formula  space group  case  lab value  theory  volume per atom [Å3/atom]
cadmium(II) fluoride  P4$_{2}$/mnm  -  CdF2 (Fm-3m): volume = 13.03 Å³/atom (diffraction)  PBEsol  15.2
Fe$_{2}$GeSi  P2$_{1}$  at a pressure of 4.5 GPa  -  MACE-MPA-0 (machine-learned potential)  11.4
N$_{2}$TiZr  P4/mmm  -  -  PBE  11.0
HfO2  Pca21  -2% biaxial strain in the (001) plane  unstrained HfO2 (P21/c): volume = 11.53 Å³/atom (diffraction)  PBE  10.9
La$_{3}$N$_{5}$Sc$_{2}$  C2/m  -  -  MACE-MPA-0+D3(BJ) (machine-learned potential)  15.2
AuMn$_{2}$NiSb$_{2}$  R3m  -  -  PET-OMat-S (machine-learned potential)  19.8
Ge$_{4}$S$_{3}$Se$_{5}$  C2  +2% biaxial strain parallel to (001)  -  optB88-vdW  27.3
Al$_{3}$Ga$_{2}$Sb$_{5}$  C2  -  -  r2SCAN  29.2
BaO$_{6}$SrTiZr  Pmm2  -  -  PBEsol  13.4
body-centered cubic tantalum metal  -  -  volume = 18.06 Å³/atom (diffraction)  PBE  18.3
Li2O  Pn-3m  -  Li2O (Fm-3m): volume = 8.23 Å³/atom (diffraction)  RPBE  13.0
NaInO2  R-3m  +1% uniaxial strain along [11-20]  -  PBEsol  12.5
GeSi  Pnma  uniaxially strained by +2% along [010]  -  Tersoff (force field)  21.5
Ga$_{2}$NP  P3m1  +3% biaxial strain parallel to (0001)  -  PET-OMAD-S (machine-learned potential)  16.1
Ir2GaSb  P-6m2  -  -  PET-OMAD-S (machine-learned potential)  17.7
PbZrO3  Amm2  +2% biaxial strain in the (001) plane  unstrained PbZrO3 (Amm2): volume = 14.36 Å³/atom (diffraction)  PBE  15.3